DFT results

cubic cesium telluride (Cs<sub>2</sub>Te) [Fm-3m] by PBE => static k value 6.5
trigonal Ga<sub>2</sub>BAl<sub>3</sub>N<sub>6</sub> [P31m], biaxial ε<sub>∥</sub> = -2%, (0001) plane by PBEsol => volume per atom 9.5 Å³/atom
Co3PdSi4 [R3] by r²SCAN+rVV10 => N(E) within ~0.2 eV of E<sub>F</sub> 0.406 states/eV per atom
cubic WAg [Pm-3m] by RPBE => volume per atom 16.9 Å³/atom
tetragonal SrVSb<sub>2</sub> [I4/mmm] by PBEsol => net magnetic moment μ 0.00 μB/atom
trigonal In<sub>3</sub>GaSe<sub>4</sub> [P3m1], +2% strain along the [11-20] axis, no transverse cell relaxation by PBE+D3(BJ) => mean nearest-neighbour (NN) spacing 2.616 Å, min. Ga–1NN distance 2.540 Å, longest Ga bond length in the first coordination shell 2.624 Å
3C-silicon carbide, biaxial ε<sub>∥</sub> = +4.5%, (001) plane by PBEsol => calculated lowest direct bandgap 4.299 eV [measured: unstrained SiC (3C, F-43m): smallest direct gap = 6.0 eV (298 K)]
trigonal TiVS<sub>3</sub>Se [P3m1], constrained to the TiMoS<sub>3</sub>Se lattice by LDA => net magnetic moment μ 0.00 μB/atom
tetragonal YSi<sub>2</sub>TaO<sub>8</sub> [I-4m2] by r²SCAN+D3(BJ)-ATM => directional harmonic mean hole mass ⟨1/m<sub>h</sub>*⟩⁻¹ 2.481 m0
monoclinic Sn<sub>2</sub>GeSi<sub>3</sub>N<sub>8</sub> [Pm], -3% biaxial strain parallel to (001), zero out-of-plane strain by PBEsol => mean nearest-neighbour (NN) spacing 1.773 Å, min. Sn–1NN distance 1.953 Å, longest Sn bond length in the first coordination shell 2.078 Å
NbW2MoS8 [Pmm2] by LAK (remark: doubtful: it includes the strain energy of another functional's geometry) => E<sub>form</sub> -0.94 eV/atom
orthorhombic aluminum tantalate (AlTaO<sub>4</sub>) [Cmmm], biaxial ε<sub>∥</sub> = -1%, (100) plane by PBEsol => strain-induced change in total energy 4.032 meV per atom, ⟨σ<sub>∥</sub>⟩ (tension positive) -6.440 GPa
trigonal Au<sub>3</sub>Cu<sub>5</sub>In<sub>8</sub> [P-3m1] by r2SCAN (remark: doubtful: it includes the strain energy of another functional's geometry) => E<sub>form</sub> -0.11 eV/atom
rhombohedral MgZnO<sub>2</sub> [R3m], biaxial ε<sub>∥</sub> = -2.4%, (0001) plane by PBE0@PBE => calculated VBM–CBM gap 4.24 eV [measured: MgZnO2 (alloy, P63mc): band gap = 4.5 eV (film)]
tetragonal Cr<sub>2</sub>Tl [I4/mmm], +1.5% uniaxial strain parallel to [001] by PBEsol => N(E) within ~0.2 eV of E<sub>F</sub> 0.933 states/eV per atom, average electron speed at the Fermi level 2.964 10⁵ m/s, strain-induced change in total energy 0.581 meV per atom, uniaxial stress (+ tensile, − compressive) 0.977 GPa
trigonal SnWS<sub>2</sub>Se<sub>2</sub> [P3m1] by MACE-MPA-0 (machine-learned potential) (remark: doubtful: it includes the strain energy of another functional's geometry) => E<sub>form</sub> -0.25 eV/atom
trigonal Co<sub>2</sub>NiGe<sub>6</sub> [P-3m1] by LDA (remark: without LO-TO splitting) => top zone-centre optical mode 269 cm-1
orthorhombic InGaPSb [Pmm2] by PET-OMAD-S (machine-learned potential) => volume per atom 26.8 Å³/atom
luzonite Ga<sub>3</sub>AlAs<sub>4</sub>, biaxial ε<sub>∥</sub> = -1.2%, (001) plane by HSE06+D3(BJ)-ATM => calculated VBM–CBM gap 1.70 eV [measured: Ga0.75Al0.25As (alloy, F-43m): band gap = 1.81 eV (film, 300 K, direct, reflectivity)]
orthorhombic MgZn<sub>3</sub>O<sub>4</sub> [Pmm2], external pressure of 5 GPa by PBE => volume per atom 12.0 Å³/atom
Ag5SbS4 [Cmc21], -1% biaxial strain in the (010) plane by PBEsol => lattice constant a 7.612 Å, length of lattice vector b 12.28 Å, lattice constant c 8.475 Å, density 6.617 g/cm³, mean nearest-neighbour (NN) spacing 2.476 Å, min. S–1NN distance 2.456 Å [measured: Ag5SbS4 (Cmc21): a = 7.873, b = 12.467, c = 8.583 Å (diffraction, on the paper's own axes); unstrained Ag5SbS4 (stephanite, Cmc21): density = 6.2 g/cm³ (specific gravity of mineral)]
rhombohedral Ga<sub>3</sub>AlAs<sub>2</sub>Sb<sub>2</sub> [R3m], biaxial ε<sub>∥</sub> = +2.25%, (0001) plane by PBE => calculated VBM–CBM gap 0.00 eV
rutile SnO2 [P42/mnm] by PET-MAD-S 1.6 (machine-learned potential) (remark: without LO-TO splitting) => top zone-centre optical mode 760 cm-1 [measured: highest zone-centre phonon = 782 cm⁻¹ (rutile, single crystal, B2g)]
LiO2 [Fd-3m] by WC => E<sub>form</sub> 0.21 eV/atom
tetragonal Mg<sub>4</sub>CBr<sub>4</sub> [I4/mmm] by PBE (remark: doubtful) => directional harmonic mean hole mass ⟨1/m<sub>h</sub>*⟩⁻¹ 0.383 m0
VN [P63/mmc], +0.5% biaxial strain in the (0001) plane by GFN1-xTB (tight binding) (remark: without LO-TO splitting) => top zone-centre optical mode 452 cm-1
Li2FeNiO4 [I-4m2] by PBEsol => spin polarisation of the electronic states near the Fermi level -48.44 %, maximum local spin moment 2.759 Bohr magnetons
rhombohedral magnesium peroxide (MgO<sub>2</sub>) [R-3m] by GW (G0W0 from LDA) => calculated lowest direct bandgap 5.207 eV [measured: MgO2 (Pa-3): optical gap = 4.41 eV (nanostructure, UV-Vis absorption)]
PtO2, sheet by LDA => mean 2D Young's modulus 141.8 N/m
monoclinic silver orthophosphate (Ag<sub>3</sub>PO<sub>4</sub>) [C2/c], constrained to the Ag<sub>3</sub>VO<sub>4</sub> lattice by PBE => mean nearest-neighbour (NN) spacing 1.820 Å, average nearest-neighbor distance at the 4-coordinate P site 1.571 Å
tetragonal CsLiAu<sub>2</sub>Cl<sub>6</sub> [I-4m2], external pressure of 4.5 GPa by r2SCAN => lattice constant a 7.001 Å, lattice constant c 10.06 Å, density 5.026 g/cm³, min. Cs–1NN distance 3.505 Å, longest Cs bond length in the first coordination shell 3.531 Å, ΔV/V<sub>0</sub> -15.18 %
monoclinic GdGa<sub>3</sub>O<sub>6</sub> [Cm], biaxial ε<sub>∥</sub> = +2.4%, (001) plane by MACE-MPA-0+D3(BJ) (machine-learned potential) => volume per atom 12.7 Å³/atom